CuIrSnS4 [Imma]; r2SCAN; E_form: -0.57 eV/atom
ZrNbGe2Sb2 [P4mm]; PBEsol; resistivity ρ at 300 K: 26.1 μΩ-cm
Heusler ZrNi2Ga; PBEsol; calculated energy gap: 0.00 eV; vs experimental value: band gap = 0 eV (a metal, no gap)
NaTlSe3 [Cm]; PBEsol (remark: doubtful); static dielectric constant κ: 36.0
HfZrCo2Zn [Imm2], +2.25% uniaxial strain along [010]; PBEsol; wavenumber of the lowest-lying optical phonon at the Brillouin zone centre (negative if imaginary): 130.8 cm^-1
HgGeSb2 [R-3m], on the lattice of InGeSb2; HSE06 (remark: without LO-TO splitting); highest-frequency Γ mode without LO–TO splitting: 125 cm^-1
Cd2Zn2STe3 [Pmm2]; r2SCAN (remark: without LO-TO splitting); highest-frequency Γ mode without LO–TO splitting: 250 cm^-1
GaB3Sb4 [Pmm2]; SevenNet-l3i5 (machine-learned potential); E_form: 0.31 eV/atom
Ga5As4Sb [Imm2]; r2SCAN; volume per atom: 23.9 Å³ per atom
NbPt3 [Pm-3m], on the lattice of NbRh3; PBEsol; density of states within about 0.2 eV of the Fermi energy: 1.206 states/eV per atom; ⟨v_F⟩: 2.830 10⁵ m/s
CuAu-ordered copper gallium sulfide [P-4m2], on the lattice of CuAlS2; rSCAN; calculated energy gap: 0.94 eV; vs experimental value: unstrained CuGaS2 (I-42d): band gap = 2.43 eV
ZrSnBr8 [P2]; LDA (remark: doubtful: it includes the strain energy of another functional's geometry); E_form: -1.31 eV/atom